According to r2SCAN, Cd3SeTe2 (P-3m1, trigonal) has a density of 7.019 g/cm3, a ⟨dNN⟩ of 2.958 angstrom, an a of 4.201 angstrom, a cell parameter along the c axis of 10.39 angstrom and a Cd-site bond length averaged over the 6 nearest neighbours of 2.982 angstrom.
According to PBEsol, TaHfCN (P3m1, trigonal) (P3m1 order with 62% unlike pairs) has a density of 13.88 g/cm3, a ⟨dNN⟩ of 2.235 angstrom, an a of 6.095 angstrom and a cell parameter along the c axis of 5.735 angstrom.
Experiment gives KLaO2 (R-3m) a density of 4.68 g/cm³ (α-NaFeO2 type, powder, directly measured, not X-ray density) and a = 3.7, c = 18.71 Å (diffraction). According to PBEsol, KLaO2 (R-3m) has a density of 4.788 g/cm3, a ⟨dNN⟩ of 2.543 angstrom, an a of 3.690 angstrom, a cell parameter along the c axis of 18.53 angstrom and a La-site bond length averaged over the 6 nearest neighbours of 2.438 angstrom.
At the r2SCAN level, Nb3C2 (P6_3/mmc, hexagonal) shows a density of 7.487 g/cm3, a ⟨dNN⟩ of 2.175 angstrom, an a of 3.176 angstrom, a cell parameter along the c axis of 15.37 angstrom and an average distance from the Nb site to the atoms in its nearest-neighbour shell of 2.211 angstrom.
At the PBEsol level, ordered CdS0.8Te0.2 (R-3m, rhombohedral) shows a density of 6.430 g/cm3, a ⟨dNN⟩ of 2.730 angstrom, an a of 3.885 angstrom, a cell parameter along the c axis of 48.48 angstrom and a Cd-site bond length averaged over the 6 nearest neighbours of 2.768 angstrom.
Experiment gives SiO2 (amorphous, fused quartz) a density of 2200 kg/m³ (298 K). At the PBEsol level, SiO2 (Ima2, orthorhombic) shows a density of 1.837 g/cm3, a ⟨dNN⟩ of 1.626 angstrom, a d_min(Si–first shell) of 1.619 angstrom and a maximum distance from Si to its first-shell neighbors of 1.634 angstrom.
According to PBE, Si2HfCN2 (P3m1, trigonal) has a density of 6.781 g/cm3, a ⟨dNN⟩ of 2.006 angstrom, an a of 2.974 angstrom, a cell parameter along the c axis of 17.57 angstrom and a Si-site bond length averaged over the 6 nearest neighbours of 2.166 angstrom.
According to PBE, Nb2ZnLi2O7 (I4/mmm, tetragonal) has a density of 4.421 g/cm3, a ⟨dNN⟩ of 2.030 angstrom, an a of 3.938 angstrom, a cell parameter along the c axis of 18.27 angstrom and a Zn-site bond length averaged over the 12 nearest neighbours of 2.706 angstrom.
According to PBEsol, NaRbSeO4 (P-3m1, trigonal) has a density of 3.672 g/cm3, a ⟨dNN⟩ of 1.934 angstrom, an a of 5.879 angstrom, a cell parameter along the c axis of 7.596 angstrom and an average distance from the Rb site to the atoms in its nearest-neighbour shell of 2.597 angstrom.
In the lab, CoPt (P4/mmm) at ambient pressure shows a density of 15.5 g/cm³ (equiatomic permanent-magnet alloy). According to PBEsol, CoPt (Pm-3m) (at 4 GPa) has a density of 16.40 g/cm3, a ⟨dNN⟩ of 2.556 angstrom and a shortest interatomic distance involving Pt of 2.556 angstrom.
Measurements on Ca4Bi2O (I4/mmm) find a = 4.719 Å. According to PBE, Ca4Bi2O (I4/mmm) has a density of 5.226 g/cm3, a ⟨dNN⟩ of 2.727 angstrom, an a of 4.766 angstrom, a cell parameter along the c axis of 16.63 angstrom and a Bi-site bond length averaged over the 9 nearest neighbours of 3.354 angstrom.
At the r2SCAN level, LaLuTa2O8 (P2) shows a density of 8.605 g/cm3, a ⟨dNN⟩ of 1.991 angstrom, an a of 5.188 angstrom, a b of 5.599 angstrom, a cell parameter along the c axis of 5.372 angstrom and a β angle of the conventional unit cell of 96.34 °.
Experimentally, unstrained MgO (Fm-3m) has a density of 3.58 g/cm³ (Irtran 5). According to PBEsol, B1 MgO (+2% biaxial strain in the (001) plane) has a density of 3.489 g/cm3, a ⟨dNN⟩ of 2.080 angstrom, a d_min(O–first shell) of 2.080 angstrom, a maximum distance from O to its first-shell neighbors of 2.147 angstrom and a (001) out-of-plane strain of -1.160 %.
As measured, unstrained ZrBaO3 (cubic, Pm-3m) has a density of 6.26 g/cm³ (theoretical density). According to PBE, cubic ZrBaO3 (-0.8% biaxial strain in the (110) plane) has a density of 6.107 g/cm3, a ⟨dNN⟩ of 2.281 angstrom, a d_min(Ba–first shell) of 2.971 angstrom, a maximum distance from Ba to its first-shell neighbors of 3.011 angstrom and a (110) out-of-plane strain of 0.535 %.
In the lab, ZrO2 (P42/nmc) shows a density of 6.1 g/cm³ (tetragonal, high-temperature form) and a = 3.599, c = 5.159 Å (powder X-ray diffraction). At the PBEsol level, ZrO2 (P42/nmc) shows a density of 6.194 g/cm3, a ⟨dNN⟩ of 2.068 angstrom, an a of 3.576 angstrom, a cell parameter along the c axis of 5.166 angstrom and a shortest interatomic distance involving Zr of 2.068 angstrom.
At the LDA level, Hg3S2Te (P3m1, trigonal) shows a density of 7.957 g/cm3, a ⟨dNN⟩ of 2.565 angstrom, an a of 4.263 angstrom, a cell parameter along the c axis of 10.52 angstrom and a Hg-site bond length averaged over the 4 nearest neighbours of 2.623 angstrom.